Compound	Symmetry	Case	observed	Functional	Remark	Result
La<sub>2</sub>Te	I4/mmm	-	-	r2SCAN+rVV10	-	elongation of the Wulff polyhedron 1.08; degree of flatness of the equilibrium particle shape 1; largest {hkl} Wulff area fraction 39 %; weighted surface energy γ̄ (Wulff shape) 0.919 J m-2; E<sub>f</sub> of a 5 nm nanoparticle -1.008 eV/atom; Wulff shape sphericity Ψ 0.96
Na<sub>2</sub>Mg<sub>5</sub>(PO<sub>4</sub>)<sub>4</sub>	P-1	-	-	HSE06	-	computed VBM–CBM gap 7.02 eV
OsSi<sub>7</sub>O<sub>16</sub>	P1	-	-	r2SCAN	-	mean atomic volume 15.1 Å^3/atom
ZrRhCu	Cmcm	-	-	r2SCAN	-	mean atomic volume 16.1 Å^3/atom
Y<sub>2</sub>Te<sub>3</sub>	Fddd	-	-	r2SCAN	-	mean atomic volume 35.4 Å^3/atom
Cu<sub>2</sub>ZnSnTe<sub>3</sub>Se	P1	(112) surface plane	-	r2SCAN+rVV10	-	surface formation energy 0.51 J m-2
Ca4N2HBr	R-3m	(0001) surface	-	r2SCAN	may be polar	surface formation energy 1.17 J m-2
CaCd<sub>15</sub>Se<sub>16</sub>	Im-3m	-	-	B3LYP	-	E<sub>form</sub> -0.68 eV/atom
Lu12Y11NbO26(O2)11	P1	(10-1) surface	-	r2SCAN	may be polar	surface formation energy 1.29 J m-2
n = 3 Ruddlesden–Popper Sr<sub>4</sub>Ti<sub>3</sub>O<sub>10</sub>	-	bromine at an interstitial site (Br<sub>i</sub>)	-	r2SCAN	-	relaxation volume of one Br interstitial 30.3 Å^3; net spin moment change of the simulation cell after inserting one bromine atom 1 μ_B
wurtzite ZnTe	P6<sub>3</sub>mc	-	ZnTe (P63mc): band gap 2.3 eV (nanostructure, micro-photoluminescence of single nanowires at room temperature)	r2SCAN+rVV10	-	computed minimum direct energy gap 1.85 eV
Tb4CuS3	R-3m	-	-	r2SCAN	-	incompressibility 90 GPa
Fe<sub>6</sub>Ga<sub>2</sub>C	P4/mmm	-	-	r2SCAN	-	ρ<sub>calc</sub> 7.72 g/cc; energy above the lowest-energy combination of other phases 105 meV/atom; cohesive energy of the solid 4.59 eV/atom; total DOS at the Fermi energy 0.50 per eV per atom
τ-Ta<sub>2</sub>Co<sub>21</sub>B<sub>6</sub>	-	-	-	r2SCAN	-	E<sub>form</sub> -0.20 eV/atom
ordered Ta<sub>0.5</sub>Nb<sub>0.5</sub>C	R-3m	(10-14) surface plane	-	RPBE	on (10−14), N next to Ta, H to C and Ta	DFT-RPBE NH<sub>3</sub> dissociation barrier starting from the gas-phase molecule 0.71 eV; activation barrier E<sub>a</sub> for NH<sub>3</sub>(ads) dissociation calculated with the RPBE functional 1.19 eV; RPBE energy of the NH<sub>3</sub> dissociation transition state relative to the gas-phase molecule and clean surface 0.705 eV
WTe<sub>7</sub>S<sub>8</sub>O<sub>32</sub>	P1	-	-	r2SCAN	-	magnetic moment 0.00 μB/atom
Mg<sub>6</sub>Ge<sub>2</sub>Si	Immm	-	-	RPBE	+0.75 eV on another face	E<sub>ads</sub>(H) from RPBE 0.95 eV
tetragonal spinel CdMn<sub>2</sub>O<sub>4</sub>	-	-	-	r2SCAN	-	incompressibility 130 GPa
Ca<sub>13</sub>Nb<sub>3</sub>Si<sub>8</sub>O<sub>36</sub>	P1	-	-	r2SCAN	-	mean atomic volume 13.0 Å^3/atom
nitratine (NaNO3)	R-3c	-	density 2.29 g/cm³ (soda niter, from specific gravity), cohesive energy 1795.4 kJ/mol (enthalpy of atomisation at 298.15 K)	r2SCAN+rVV10	-	ρ<sub>calc</sub> 2.41 g/cc; energy above the lowest-energy combination of other phases -258 meV/atom; cohesive energy of the solid 3.93 eV/atom
LaTiSbO<sub>6</sub>	P312	-	-	r2SCANh	-	computed minimum direct energy gap 4.55 eV; ρ<sub>calc</sub> 5.52 g/cc; energy above the lowest-energy combination of other phases 7 meV/atom
ScSbSe3	P21/m	(001) surface	-	the study of adsorption in HSE06+D4 (starting from r2SCAN+rVV10's structures)	-	adsorption energy ΔE_O calculated with HSE06+D4 2.09 eV
CuInTe<sub>2</sub>	I-42d	neutral vacant copper site (Va<sub>Cu</sub>), copper chemical potential at its upper limit	-	r2SCAN+rVV10	-	formation energy 0.13 eV
Hf<sub>2</sub>Ir<sub>6</sub>H	Fm-3m	(111) surface plane	-	RPBE	-	RPBE adsorption energy of CO -1.909 eV